Simulation summary

| compound | space group | functional | volume per atom [A^3/atom] | experimental value |
|---|---|---|---|---|
| tetragonal NbPd8 | I4/mmm | DFT (PBEsol) | 14.7 | - |
| monoclinic NbW2S3Te3 | Cm | r2SCAN+rVV10 | 22.8 | - |
| PbTi2SnO6 | Amm2 | DFT (PBEsol) | 13.0 | - |
| orthorhombic La6Ni4N6Sb3P | Amm2 | r2SCAN meta-GGA | 17.7 | - |
| monoclinic Y2Sc2InN5 | C2 | DFT (PBEsol) | 12.7 | - |
| orthorhombic Sc4CSeS2 | Cmmm | HSE06 hybrid DFT | 16.9 | - |
| AlB2-type TaB2 | - | MS2 | 9.1 | volume = 8.93 Å³/atom (diffraction) |
| La3ZnIn2 | P4/mmm | PET-OMat-S (machine-learned potential) | 29.5 | - |
| perovskite RbUO3 | - | HSE06 hybrid DFT | 16.1 | volume = 16.15 Å³/atom (diffraction) |
| orthorhombic Pb3CdSeTe3 | Amm2 | HSE06 hybrid DFT | 32.1 | - |
| monoclinic Sc3PTe | P21/m | r2SCAN meta-GGA | 21.8 | - |
| monoclinic SnGe3STe3 | Pm | SG4 | 25.6 | - |
| HfAu2Al | P63/mmc | DFT (PBEsol) | 17.9 | - |
| monoclinic AcHO2 | P21/m | BEEF-vdW | 15.4 | - |
| tetragonal CaPd2GeSi | I4mm | r2SCAN+SOC | 18.0 | - |
| Pd4P | I41/a | r2SCAN+rVV10 | 14.6 | - |